MgY2Ge2 (P4/mbm), La substituting for Y, 1 in 12 | DFT-PBEsol | density of states within about 0.4 eV of the Fermi level 0.332 states/eV per atom
thenardite (anhydrous sodium sulfate) (Fddd, no. 70), (001) slab, 12.5 Å thick film | DFT (LDA) | electron affinity 2.72 eV
BiI₆Sb (P312, no. 149) | PBE+D3(BJ) | bulk modulus 11 GPa
Al₂GaSb₃ (P3m1, no. 156), Sb-site Si (next to 1 Al and 3 Ga), 1 out of 12 | PET-OMat-S (machine-learned potential) | substitution energy 0.68 eV
AlGaS₃ (100) surface (C2/m, no. 12), 7.6 Å thick film | HSE06@PBE | electron affinity 4.40 eV
MoNb₂S₁₀W₂, S-site Se (site 4 of 5) in a sheet, 1 out of 20 | DFT (r2SCAN) | theoretical widest gap near the Fermi level 1.206 eV | theoretical gap between filled and empty levels 0.000 eV
AlInO₃ (R3c, no. 161) | DFT-PBEsol | mean electronic relative permittivity 4.213 | long-wavelength refractive index (mean over directions) 2.053 | birefringence (extraordinary less ordinary index) -0.064
C₄GeSi₅ (Cm, no. 8) | DFT-PBEsol | density of states within about 0.4 eV of the Fermi level 0.096 states/eV per atom
GeO₄Si (C222₁, no. 20) | HSE06@PBE | theoretical widest gap near the Fermi level 6.142 eV | theoretical gap between filled and empty levels 6.142 eV
AuCoGeSi (100) surface (Pmn2₁, no. 31), 7.1 Å thick film | DFT-PBEsol | mean distance to the nearest neighbour 2.297 Å | distance between the film's outermost nuclei 6.166 Å | shortest distance between two atoms 2.192 Å
alpha-PbO2-type tin(IV) oxide | PBE0 | theoretical widest gap near the Fermi level 3.849 eV | theoretical gap between filled and empty levels 3.849 eV [lab value: SnO2 (Pbcn): band gap 3.74 eV (film, optical transmission)]
Cd₂SSe (R3m, no. 160), neutral vacant Se site, 28-atom supercell, elemental reference states | DFT-PBE | defect formation energy 2.41 eV
AgCu₂Ni (110) surface (P4mm, no. 99), 5.7 Å thick film | DFT (r2SCAN) | theoretical band gap 0.00 eV
CoRh (110) surface (P4/mmm, no. 123), 3.8 Å thick film | DFT (LDA) | density of states within about 0.2 eV of the Fermi level 1.954 states/eV per atom | spin polarisation near the Fermi level -29.35 % | largest spin moment on one atom 1.829 μB
Si4C (R3m), (11-20) surface, 5.2 Å film | DFT (r2SCAN) | surface energy 1.12 J/m²
CuAu-ordered InGaSb2 (P-4m2) | DFT-PBEsol | lattice constant a 4.467 Å | lattice constant c 6.326 Å